Computed values

Within PBE, VTaMoNbO8 [Cmm2] is found to have a maximum atom-resolved spin moment of 1.802 Bohr magnetons.
TiSiO4 [Cmmm] was studied in rigid-ion Morse (force field), where its arithmetic mean of the Voigt and Reuss shear moduli equals 128.7 GPa and its Young's modulus (Voigt–Reuss–Hill average) equals 332.8 GPa.
Within PBE0@PBE, the (100) MgZn2SeTe2 surface [Imm2] (thickness t = 4.3 Å) is found to have a calculated smallest direct gap of 4.022 eV.
Within PBE+D3(BJ), an O atom occupying a P lattice site in calcium phosphide Ca2P [R-3m] (-1% equibiaxial strain parallel to (0001), O doping level 8.33%) is found to have a N(E) within ~0.4 eV of EF of 0.517 states/eV per atom.
Within vdW-DF-C09, the (100) ordered Ta0.5Nb0.5 surface [P21/m] (thickness t = 11.2 Å) is found to have a work function Φ of 3.6 eV.
the (110) half-Heusler TiNiSn surface [F-43m] (thickness t = 6.2 Å) was studied in PBEsol, where its γ_surf equals 2.1 J m⁻².
Within LDA, monoclinic NaOH (remark: doubtful: it includes the strain energy of another functional's geometry) is found to have a ΔHf of -1.5 eV atom⁻¹. In experiments on NaOH (Cmcm), the formation enthalpy is -425.61 kJ/mol (298.15 K).
Within PET-OMat-S (machine-learned potential), Suzuki-type Na6MnCl8 is found to have a speed of sound (longitudinal, polycrystalline) of 4.152 km s⁻¹, a shear sound speed (polycrystalline) of 2.367 km s⁻¹ and a θD from elastic constants of 270.7 K.
ScBAs2 [Cm] was studied in PBE, where its unit cell dimension a equals 15.40 Å, its b equals 3.455 Å and its lattice constant c equals 8.260 Å.
A Ge atom occupying an Al lattice site in scandium gallium aluminum oxide ScGa2AlO6 [R3] (sublattice concentration 1/4) was studied in SevenNet-0 (machine-learned potential), where its substitution energy equals 4.2 eV.
Neutral H at an interstitial site in Al4N3P [P-43m] (64-atom cell, chemical potentials of the pure elements) was studied in PBEsol, where its defect formation energy equals -0.2 eV.
Within rev-vdW-DF2, a nanosheet of HfPtS2Se2 [Pm] (2 layers thick) is found to have a calculated smallest direct gap of 0.508 eV.
A neutral Zn vacancy in B2 AuZn [Pm-3m] (supercell of 32 atoms, under zinc-rich conditions) was studied in r2SCAN, where its defect formation energy equals 0.5 eV.
Within PBE, TeS3 [Im-3m] is found to have a unit cell dimension a of 5.509 Å.
Within PBE, a neutral Se interstitial in marcasite-type FeSe2 [Pnnm] (24-atom simulation cell) (remark: doubtful) is found to have a maximum atomic displacement in the host lattice of 1.810 Å.
Within rev-vdW-DF2, a nanosheet of β-GaSe [P63/mmc] (4 layers thick) is found to have a calculated bandgap of 1.0 eV. In the lab, GaSe (P63/mmc) shows a band gap of 2.3 eV (film, 3 layers, 77 K, scanning tunnelling spectroscopy).
Within PBE, a (0001) film of Co (about 14 Å thick, with Fe for the outermost Co) is found to have a work function Φ of 4.9 eV.
Within PBE, Mg3B2S6 [Pnnm] is found to have a unit cell dimension a of 5.648 Å, a b of 6.821 Å, a lattice constant c of 10.60 Å, a D_calc of 2.333 g/cm3, a mean distance to the closest neighbouring atom of 2.035 Å and a mean B–neighbor distance (3 nearest neighbors) of 1.835 Å.
Within PBE, the (11-20) Na3Cl2Br surface [P-6m2] (thickness t = 6.0 Å) is found to have a γ_surf of 0.3 J m⁻².
monoclinic CoGe [C2/m] was studied in BLYP, where its N(E) within ~0.2 eV of EF equals 0.535 states/eV per atom.
Within PBEsol, a Co atom occupying a Ti lattice site in NiAs-type TiAs (1-in-18 doping, with -0.8% equibiaxial strain parallel to (0001)) is found to have a substitution energy of 2.1 eV.
Within PBEsol, a (110)-oriented surface of RuPt4 intermetallic [I4/mmm] (thickness t = 3.9 Å) is found to have a work function Φ of 5.7 eV.
Within revPBE+D3(BJ), Mg4PbP2As2 [P4/mmm] (remark: doubtful) is found to have a N(E) within ~0.4 eV of EF of 0.460 states/eV per atom.
Within revPBE, the (100) Si2CGe surface [Pmn21] (thickness t = 10.1 Å) is found to have an E_vac − E_VBM of 4.7 eV.